Calculated properties

Experimentally, CdTe (F-43m) has a band gap of 1.44 eV. At the DFT-PBE level, zinc-blende cadmium telluride (F-43m) shows a calculated least direct gap of 0.58 eV.
In the lab, AuTeI (P21/c) shows a volume of 32.36 Å³/atom (diffraction). At the rVV10 level, monoclinic AuTeI (P2_1/c) shows a volume of 33.8 Å³ per atom.
At the revTPSS level, hexagonal MnPtGa shows a spin moment of Mn of 3.58 μB.
When Mg2SiO4 (Pnma) is measured, the band gap is 8.8 eV (forsterite, 298 K, approximate value). According to DFT-HSE06, forsterite (magnesium orthosilicate) (structure relaxed at the r²SCAN level) has a calculated least direct gap of 6.69 eV.
As measured, Tl6SI4 (P4/mnc) has a band gap of 2.04 eV. According to r²SCAN0, tetragonal Tl6SI4 (P4/mnc) has a calculated band gap of 3.08 eV.
Experimentally, TbB4 (P4/mbm) has a = 7.118, c = 4.029 Å (tetragonal). According to DFT-HSE06, tetragonal terbium tetraboride (P4/mbm) has a lattice constant a of 7.092 Å and a lattice constant c of 4.018 Å.
Experimentally, TiO2 (P42/mnm) has an electronic permittivity of 6.34 (average over crystal directions). According to PBE+D3, rutile TiO2 (P42/mnm) has an electronic permittivity of 7.83.
According to rev-vdW-DF2, B2 PdIn has a longitudinal speed of sound of 3.91 km/s, a transverse speed of sound of 1.67 km/s and a Debye temperature of 213 K.